Computed values

Formula  Space group  Case  experiment  Functional  Remark  Result
ScCoGa5  P4/mmm  lattice parameters set to YCoGa5 values  -  PBE  -  ⟨dNN⟩ 2.632 Å; mean Sc-site bond distance (CN = 12) 2.979 Å
Mn3AlC  Pm-3m  -  saturation moment per atom 0.75 μB (cubic perovskite)  PBE  -  net spin moment 0.82 μB/atom
MgZn5O6  R3  -  -  PBE+D3(BJ)  -  hole conductivity effective mass (directional harmonic mean) 0.594 m_e
WC-type zirconium monotelluride  -  -  -  revTPSS  -  enthalpy of formation -1.03 eV/atom
Ti2Nb3N5  C2/m  under uniaxial strain of +2% in the [100] direction  -  PBEsol  -  density of electronic states g(E) within roughly 0.2 eV on either side of the Fermi level 0.422 states/eV per atom; E_strain 3.686 meV/atom; uniaxial stress (+ tensile, − compressive) 6.151 GPa
fluorite-type lanthanum dihydride  Fm-3m  -  Debye temperature 243 K  PW91  -  elastic constant C44 48.76 GPa; Poisson's ratio from the Hill-averaged bulk and shear moduli 0.266; polycrystalline longitudinal sound velocity 4.550 km s⁻¹; polycrystalline transverse sound velocity 2.569 km s⁻¹; ΘD (elastic) 344.3 K
tetragonal barium peroxide  -  under uniaxial strain of +2% in the [100] direction  -  GW (G₀W₀@PBE)  -  calculated VBM–CBM gap 3.83 eV
distrontium cuprate  Immm  +1.5% [010] uniaxial strain, lateral dimensions fixed  unstrained Sr2CuO3 (single-chain cuprate, Immm): band gap 1.5 eV  PBE  -  calculated VBM–CBM gap 0.00 eV
cubic SRO  -  -  -  TPSS  not the ground state; doubtful: it includes the strain energy of another functional's geometry  enthalpy of formation -1.82 eV/atom
tetragonal tungsten disilicide  I4/mmm  under uniaxial strain of -1.2% in the [110] direction  -  PET-OMAD-S (machine-learned potential)  -  lowest optical phonon frequency at Γ (imaginary shown as negative) 253.1 cm^-1
Sr3Co2O5Cl2  I4/mmm  under uniaxial strain of -0.75% in the [110] direction  -  r2SCAN  -  density of electronic states g(E) within roughly 0.4 eV on either side of the Fermi level 0.423 states/eV per atom; electron spin polarization in an energy window around EF -58.57 %
titanium nitride  -  shear strain of +3% between the [001] and [110] directions  -  PET-MAD-S 1.6 (machine-learned potential)  -  E_strain 3.151 meV/atom; shearing stress (τ) 3.550 GPa
aluminium sulfide  R-3c  +3% (0001) biaxial strain  -  SevenNet-l3i5 (machine-learned potential)  -  lowest optical phonon frequency at Γ (imaginary shown as negative) 157.7 cm^-1
InGa3P4  R3m  +2.4% uniaxial strain along [1-100]  -  PBE  -  ⟨ε⊥⟩ -0.521 %
zinc-blende CdTe  F-43m  -1% biaxial strain in the (110) plane  unstrained CdTe (F-43m): volume 34.01 Å³/atom (diffraction)  TPSS  -  mean atomic volume 35.7 A^3/atom
In3O4Br  P4/mmm  under 16 GPa  -  PBEsol  -  dilatation ΔV/V -16.42 %
PtTe2  -  sheet, +2% biaxial strain in its plane  -  PET-OMAD-S (machine-learned potential)  -  lowest optical phonon frequency at Γ (imaginary shown as negative) 130.3 cm^-1
magnesium zirconate  R3c  -  -  SevenNet-0+D3(BJ) (machine-learned potential)  -  mean atomic volume 11.7 A^3/atom
Fe4Co3Pd  P4/mmm  -  -  EAM (force field)  -  GH 65.57 GPa; Hill-averaged Young's modulus 176.0 GPa; elastic constant C11 219.1 GPa; elastic constant C12 166.8 GPa; elastic constant C13 168.9 GPa; elastic constant C33 222.8 GPa
ordered InAs0.8Sb0.2  R3m  -  -  PBEsol  -  mean atomic volume 30.2 A^3/atom
rocksalt lithium chloride  Fm-3m  -2% (001) biaxial strain  -  PBE  -  hole conductivity effective mass (directional harmonic mean) 1.133 m_e; E_strain 2.847 meV/atom; mean in-plane normal stress in the tension-positive convention -1.390 GPa
Pt2CoPdSi8  R-3m  -  -  r2SCAN  -  density of electronic states g(E) within roughly 0.4 eV on either side of the Fermi level 0.182 states/eV per atom
Ag5CuGaSn  Pmm2  -  -  PET-OMat-S (machine-learned potential)  -  bulk modulus K 79 GPa
Fe2CoAl  P4/mmm  -  -  PET-OMat-S (machine-learned potential)  without LO-TO splitting  highest optical phonon frequency at Γ 355 cm^-1
BeGeCTe  I212121  under uniaxial strain of -1.6% in the [100] direction  -  r2SCAN  -  mean atomic volume 16.8 A^3/atom
In2CuSn  Pm  -  -  PBEsol  -  density of electronic states g(E) within roughly 0.2 eV on either side of the Fermi level 0.363 states/eV per atom; avg. Fermi velocity vF 8.915 10⁵ m/s
cubic SrTiO3  Pm-3m  +1% uniaxial strain along [001]  -  PBEsol+U  -  E_strain 1.012 meV/atom; uniaxial stress (+ tensile, − compressive) 2.932 GPa
rocksalt niobium monocarbide  Fm-3m  -  -  PBEsol  -  density of electronic states g(E) within roughly 0.2 eV on either side of the Fermi level 0.361 states/eV per atom; avg. Fermi velocity vF 8.204 10⁵ m/s
MgZn3S2Se2  P3m1  -2.25% uniaxial strain along [0001]  -  PBE  -  calculated VBM–CBM gap 1.56 eV
Fe2Co3Ni3  P4mm  -  -  PBEsol  -  length of lattice vector a 3.487 Å; unit-cell parameter c 6.960 Å; crystallographic density Dx 9.114 g/cm³; ⟨dNN⟩ 2.454 Å; shortest Ni nearest-neighbour distance 2.460 Å; longest Ni–X distance (X = first-shell neighbor) 2.484 Å
TiTaN2O  Fmmm  -  -  MACE-MPA-0 (machine-learned potential)  -  mean atomic volume 11.6 A^3/atom
InGa4P3As2  R3m  -  -  AM05  -  enthalpy of formation -0.33 eV/atom